First-principles data

According to non-SCC DFTB+LJ (tight binding), a 2D sheet of r-BN in R3m, no. 160 (layer number N = 1) has a hole mass (harmonic mean over directions) of 0.639 m_e.

At the r²SCAN level, a neutral C vacancy (site 1 of 3) in C<sub>3</sub>Ge<sub>2</sub>Si in Cm, no. 8 (supercell size: 36 atoms) shows a largest shift of a host atom of 0.278 Å.

At the PET-OMAD-S (machine-learned potential) level, the NbO<sub>2</sub>(001) surface in C2/m, no. 12 (slab thickness = 18.9 Å) shows a surface energy of 0.89 J/m².

At the LDA level, In<sub>4</sub>Pd in Ccce, no. 68 shows a density of states within about 0.4 eV of the Fermi level of 0.493 states/eV per atom.

At the HSE06@PBE level, the (010) surface of Si2N2O in Cmc21 (5.5 Å film) shows a calculated band gap of 4.09 eV.

At the LDA level, the CuAl2-type FeZr<sub>2</sub>(101) surface (slab thickness = 4.2 Å) (remark: doubtful: it includes the strain energy of another functional's geometry) shows a surface energy of 1.97 J/m².

At the GGA-PBEsol level, a (001)-cut slab of Si<sub>2</sub>Ti (roughly 7 Å in thickness, outermost Si sites occupied by Al) shows a mean distance to the nearest neighbour of 2.535 Å, a height between the outermost atoms of 5.872 Å and a distance from a replaced site to the nearest atom of the rest of the film of 2.559 Å.

According to HSE06@PBE, beta-Ge<sub>3</sub>N<sub>4</sub> in P6<sub>3</sub>/m, no. 176 has a calculated band gap of 3.28 eV.

At the GGA-PBE level, the Cu<sub>3</sub>Ni<sub>2</sub>(10-11) surface in R-3m, no. 166 (slab thickness = 8.7 Å) shows a density of states within about 0.2 eV of the Fermi level of 0.868 states/eV per atom, a spin polarisation near the Fermi level of -41.17 % and a largest spin moment on one atom of 0.574 μB.

At the GGA-PBEsol level, the (11-20) surface of In2AlSb3 in P3m1 (9.1 Å film) shows an electron affinity of 3.97 eV.

According to r²SCAN, F replacing O (next to 1 In) in Ba<sub>3</sub>In<sub>2</sub>O<sub>6</sub> in I4/mmm, no. 139 (8.33% F-doped) (remark: doubtful) has a net spin moment of the cell of 0.111 μB and a largest spin moment on one atom of 0.017 μB.

At the HSE06@PBE level, PtS<sub>4</sub>Sn in P2/m, no. 10 shows a calculated smallest direct gap of 1.661 eV.

At the GGA-PBEsol level, Ga3P2As in Cm shows a volume of 20.9 Å³ per atom.

At the GGA-PBE level, the F<sub>2</sub>Sn(001) surface in P4<sub>1</sub>2<sub>1</sub>2, no. 92 (slab thickness = 10.7 Å) shows a calculated band gap of 3.31 eV.

At the GGA-PBE level, the (100) surface of B3Al2As5 in C2 (8.2 Å film) shows a surface energy of 1.26 J/m².

According to r²SCAN, cubic spinel In<sub>2</sub>S<sub>4</sub>Zn has a formation energy of -0.83 eV per atom.

At the LDA level, a neutral O interstitial in cubic SrHfO3 in Pm-3m (40-atom cell) shows a net spin moment of the cell of 2 μB and a largest spin moment on one atom of 0.981 μB.

At the GGA-PBEsol level, a neutral Ga vacancy in AsGaIn<sub>3</sub>Sb<sub>3</sub> in Pmm2, no. 25 (supercell size: 32 atoms) shows a mean outward shift of the defect site's first shell of neighbours of -0.204 Å and a largest shift of a host atom of 0.379 Å.

At the GGA-PBE level, FeRuZnGe in I4/mmm shows a volume of 13.3 Å³ per atom.

According to GGA-PBE, the As<sub>4</sub>Ga<sub>3</sub>In(010) surface in Cm, no. 8 (slab thickness = 6.1 Å) (remark: doubtful: it includes the strain energy of another functional's geometry) has a surface energy of 0.47 J/m².

At the GGA-PBE level, the TaW<sub>2</sub>(001) surface in Fmmm, no. 69 (slab thickness = 13.5 Å) shows a work function of 4.89 eV.

Experiment gives Sb2Te3 (R-3m) a volume of 31.97 Å³/atom (302 K, diffraction). At the PET-OMat-S+D3(BJ) (machine-learned potential) level, Sb<sub>2</sub>Te<sub>3</sub> in R-3m, no. 166 shows a volume of 31.9 Å³ per atom.

According to RPBE, a 2D sheet of Hf<sub>3</sub>S<sub>6</sub>Se<sub>2</sub>Sn has an electron affinity of 6.12 eV.

At the PW91 level, a (110)-cut slab of Mo (roughly 9 Å in thickness, outermost Mo sites occupied by W) shows a density of states within about 0.2 eV of the Fermi level of 0.769 states/eV per atom.

At the AM05 level, a neutral F interstitial in GeO<sub>4</sub>Sn in Cmmm, no. 65 (supercell size: 24 atoms) shows a net spin moment of the cell of 1 μB and a largest spin moment on one atom of 0.666 μB.

In the lab, CaPtSi3 (I4mm) shows a = 4.199, c = 9.811 Å (tetragonal, noncentrosymmetric CeRhSi3 type, 100 K, synchrotron powder XRD). According to r²SCAN, CaPtSi<sub>3</sub> in I4mm, no. 107 has a lattice constant a of 4.225 Å and a lattice constant c of 9.853 Å.

At the GGA-PBEsol level, the CsCl-type CoFe(110) surface (slab thickness = 5.9 Å) shows a work function of 5.03 eV.

At the GGA-PBEsol level, the zinc blende CdO(110) surface (slab thickness = 7.3 Å) shows an electron affinity of 5.11 eV.

According to LDA, Pb replacing Ti in CNTi<sub>2</sub> in R-3m, no. 166 (1 out of 14) (remark: doubtful: it includes the strain energy of another functional's geometry) has a substitution energy of 9.45 eV.

According to r²SCAN, the alpha-Sn(111) surface (11.3 Å thick hydrogen-passivated film) has a surface energy relative to the bulk and H2 molecules of 0.407 J/m².

At the GGA-PBEsol level, the (010) surface of InTe in C2/m (6.7 Å film) shows an ionization energy of 4.82 eV.

At the r²SCAN level, BaSrAl7Ga in Cm (remark: doubtful: it includes the strain energy of another functional's geometry) shows an energy of mixing from BaSrGa8 and BaSrAl8 in the C2/m structure of -15.95 meV/atom.